Calculations on LiBaP [Cmcm] with HSE06@PBE yield a calculated electronic band gap of 1.60 eV.
With r2SCAN meta-GGA, we obtain for ScNbO4 [#12] (remark: doubtful) a hole eff. mass (directional harmonic avg.) of 5.680 mₑ.
Calculations on TaNbPt2S6Se2 [#8] ((001) plane strained biaxially by -3%) with rVV10 yield a maximum first-shell Nb–neighbour separation r_max of 3.060 Å and a relative change in the (001) interplanar spacing of 1.949 %.
With DFT (PBEsol), we obtain for Al2B4As3PSb2 [#8] an average volume per atom of 17.7 A^3/atom.
Calculations on MnZn3Te4 [#111] ((110)-plane biaxial strain: +1.6%, cell clamped out of plane) with vdW-DF2 yield a net magnetization of 0.00 μB per atom.
Calculations on Cs2AuI [#225] with HSE06 hybrid DFT yield an enthalpy of formation of -0.99 eV atom⁻¹.
Calculations on CaPdSiN [#129] with PET-OMAD-S (machine-learned potential) (remark: without LO-TO splitting) yield a maximum zone-center phonon frequency (no LO-TO splitting) of 990 cm^-1.
Calculations on Ba2RuTlO6 [#225] (same cell size and shape as Ba2RuAlO6) with HSE06 hybrid DFT yield a largest local magnetic moment (spin contribution) of 1.728 Bohr magnetons.
With r2SCAN meta-GGA, we obtain for BaAgGa3 [I-4m2] (on the lattice of BaMgGa3) a ⟨d_NN⟩ of 2.863 Å and an average distance from the Ag site to its 4 nearest neighbors of 2.702 Å.
Calculations on ScGe2GaSe5 [P3m1] with HSE12s yield a calculated electronic band gap of 0.00 eV.
Calculations on Ga6P2As3Sb [#115] with r2SCAN+D3(BJ)-ATM+SOC yield an enthalpy of formation of -0.40 eV atom⁻¹.
Calculations on In3BP4 [Amm2] with HSE06 hybrid DFT yield a calculated electronic band gap of 0.73 eV.
Calculations on antiperovskite Sc3InN [#221] (uniaxial [111] strain of -2%) with mBEEF yield an average volume per atom of 17.7 A^3/atom. Experiment gives unstrained Sc3InN (Pm-3m) a volume of 17.60 Å³/atom (diffraction).
With HSE06 hybrid DFT, we obtain for YGa4N5 [#87] (same cell size and shape as ScGa4N5) a calculated E_g^dir of 2.798 eV.
With HSE03, we obtain for MgZn5S2Se4 [#8] (uniaxial [001] strain of -0.5%) a calculated E_g^dir of 2.546 eV.
Calculations on ordered Ta1.5Nb0.5Ru [#38] with MACE-MPA-0 (machine-learned potential) yield a polycrystalline transverse sound velocity of 2.303 km/s and a Debye temperature from elastic constants of 302.9 K.
With r2SCAN-L, we obtain for RbMgAs3O6 [#146] an electron band mass of 1.00 mₑ.
With SevenNet-l3i5 (machine-learned potential), we obtain for TaPt [#123] an enthalpy of formation of -0.58 eV atom⁻¹.
Calculations on Hf4Si2CN [P-3m1] with r2SCAN meta-GGA yield an average volume per atom of 15.1 A^3/atom.
With DFT (PBEsol), we obtain for PtCoO2 delafossite ((0001) plane strained biaxially by +2.4%) a strain energy of 15.54 meV/atom and a mean biaxial stress (tension positive) of 9.896 GPa.
Calculations on LiRhO2 [Fd-3m] with DFT (PBEsol) yield an average volume per atom of 9.5 A^3/atom.
With GW (G₀W₀@r2SCAN), we obtain for GaAl2As3 [#119] a calculated electronic band gap of 2.02 eV.
With M06-HF, we obtain for MgCdHg2Se4 [#8] a calculated electronic band gap of 5.57 eV.
With PET-MAD-S 1.6 (machine-learned potential), we obtain for ordered Al0.75In0.25Se [#221] an average volume per atom of 21.3 A^3/atom.